crystal	space group	case	theory	remark	result	observed
MoRu2Co	P4/mmm	-	PET-OMat-S (machine-learned potential)	-	modulus of rigidity (Hill average) 139.2 GPa; polycrystalline Young's modulus (Hill) 354.9 GPa; C11 385.1 GPa; C12 186.6 GPa; C13 210.1 GPa; C33 374.9 GPa	-
ScPdAs	F-43m	-	vdW-DF-cx	without LO-TO splitting	top zone-centre optical mode 227 cm^-1	-
CsSiTe3	P-1	-	HSE06	-	lowest optical-branch frequency at the BZ center (negative for an imaginary mode) 28.46 cm^-1	-
Zn3Se2S	Cmc21	-	r2SCAN	-	ΔEf -0.88 eV per atom	-
Rb2LiInF6	Fm-3m	-	B1WC	-	calculated energy band gap 7.51 eV	-
LiNO3	R-3c	-	r2SCAN	-	volume per atom 9.4 Å³/atom	-
Ca2AsP3N8	P1	-	r2SCAN	-	average distance d_avg from As to the 4 nearest atoms 1.783 Å	-
WNi2	P6/mmm	-	PBEsol	-	volume per atom 12.0 Å³/atom	-
CsK2Br3	P-3m1	-	mBEEF	-	electron band mass 0.43 m_0	-
Ba4Zn	I4/mmm	-	r2SCAN	-	ΔEf -0.06 eV per atom	-
Ga2MoWO8F2	P-4m2	ε = +1.6% along [100], all other strain components zero	DSH	-	calculated energy band gap 6.64 eV	-
ScSbSe	P4/nmm	uniaxially strained by +3% along [001]	PBEsol	-	volume per atom 23.7 Å³/atom	-
RhAl3	Pmmn	-	PBEsol	-	K0 145 GPa	-
KNa2As	Fm-3m	-	LDA	-	volume per atom 23.1 Å³/atom	-
CSi7	Pm	-	HSE06	-	N(E) within ~0.2 eV of EF 0.030 states/eV per atom	-
AgC2N3	Pnma	biaxially strained by +1% in the (001) plane	B1WC	-	calculated smallest direct gap 5.060 eV	-
WAg2Cu	P4/mmm	-	PBEsol	-	ΔEf 0.40 eV per atom	-
SrYAl4	I-4m2	-	WC	-	N(E) within ~0.2 eV of EF 0.656 states/eV per atom	-
PdAl4Si	I41/amd	-	BLYP	-	N(E) within ~0.4 eV of EF 0.284 states/eV per atom	-
Ir4In4AlB	C2/m	-	HSE06	-	calculated energy band gap 0.00 eV	-
orthorhombic LaTaO4	-	biaxially strained by -3% in the (100) plane	PBEsol	-	lowest optical-branch frequency at the BZ center (negative for an imaginary mode) 16.22 cm^-1	-
Rb2KInBr4	P2/m	uniaxially strained by +1% along [001]	r2SCAN	-	volume per atom 39.0 Å³/atom	-
VBrCl	P3m1	-	rVV10	not the ground state	modulus of rigidity (Hill average) 14.83 GPa; polycrystalline Young's modulus (Hill) 37.88 GPa; C11 76.17 GPa; C12 21.89 GPa; C13 14.20 GPa; C33 30.36 GPa	-
Cd2MgZn3Te6	P1	-	DD-PBE0	-	calculated energy band gap 1.97 eV	-
InGa5Se5S	Cm	at 4 GPa	PET-OMAD-S+D3(BJ) (machine-learned potential)	without LO-TO splitting	top zone-centre optical mode 345 cm^-1	-
Cd4SSe2Te	R3m	-	SOGGA11	-	N(E) within ~0.2 eV of EF 0.122 states/eV per atom	-
Sc2Al2GeO8	C2/m	-	PBEsol	doubtful: the cell and its end members may not have kept one structure	Al4GeO8–Sc4GeO8 mixing energy (C2/m endmembers as reference) 55.98 meV atom⁻¹	-
WV2	Fd-3m	-	HSE06	-	Poisson's ratio νH in the Hill approximation 0.325; aggregate compressional wave velocity VP 5.935 km s⁻¹; transverse acoustic velocity vT in polycrystalline form 3.025 km s⁻¹; Debye temperature ΘD from the average sound velocity 419.9 K	-
HfMoGa	P4/nmm	-	r2SCAN+D3(BJ)	-	N(E) within ~0.4 eV of EF 0.399 states/eV per atom	-
MoSi2-type Ti2Pd	-	-	LDA	-	volume per atom 15.1 Å³/atom	volume 16.00 Å³/atom (diffraction)
CsKCdO2	C2/m	-	PBEsol	-	volume per atom 22.6 Å³/atom	-
RhSn2	I4/mcm	-	HISS	-	lowest optical-branch frequency at the BZ center (negative for an imaginary mode) 99.86 cm^-1	-